1. graphite (carbon) (P63/mmc): optB88-vdW cell volume per atom 8.7 Å3/atom; vs observed: volume = 8.82 Å³/atom (diffraction)
2. diiron silicide (P63/mmc): r²SCAN net magnetic moment μ 1.40 μB/atom
3. OsZr (Pm-3m): GGA-PBEsol (remark: without LO-TO splitting) highest phonon wavenumber at q = 0 (without LO–TO splitting) 186 1/cm
4. GaN6Sc5 (P-3m1): GGA-PBEsol (remark: without LO-TO splitting) highest phonon wavenumber at q = 0 (without LO–TO splitting) 658 1/cm
5. ZrVSi2 (Pmmm), on the lattice of TiVSi2: GGA-PBEsol density of states within about 0.2 eV of the Fermi energy 0.653 states/eV per atom, mean Fermi speed 4.065 10⁵ m/s
6. Ge4Ni3Pd (Pm), under 15 GPa pressure: GGA-PBE total density of states (TDOS) at EF 0.241 states/eV per atom
7. tin(II) oxide, two-dimensional structure, uniaxial strain of +4% in the sheet plane, transverse to the shortest primitive vector: WC reciprocal of the direction-averaged inverse hole effective mass 0.990 m0, energy difference ΔE with respect to the unstrained lattice 0.325 meV per atom, σ2D (uniaxial, tensile positive) 0.144 N/m
8. MgZnO2 (P3m1), +1.6% uniaxial strain along [0001]: MACE-MPA-0 (machine-learned potential) cell volume per atom 12.4 Å3/atom
9. SnPb2SiGe4 (Amm2), +0.75% biaxial strain in the (010) plane: GGA-PBE energy difference ΔE with respect to the unstrained lattice 0.943 meV per atom, mean in-plane stress σ∥ (positive = tensile) 0.672 GPa
10. In3O6Sc (R3): GGA-PBEsol mass density 6.449 g/cm^3, mean nearest-neighbour distance 2.104 Å, unit cell dimension a 5.464 Å, c lattice constant 14.50 Å, average distance from the Sc site to its 6 nearest neighbors 2.129 Å
11. ordered Mg0.25Cd0.5Hg0.25Te (Cm): LDA (remark: doubtful: it includes the strain energy of another functional's geometry) enthalpy of formation -0.40 eV per atom
12. Mn2Pd5Pt (P4/mmm): PET-OMat-S (machine-learned potential) K0 146 GPa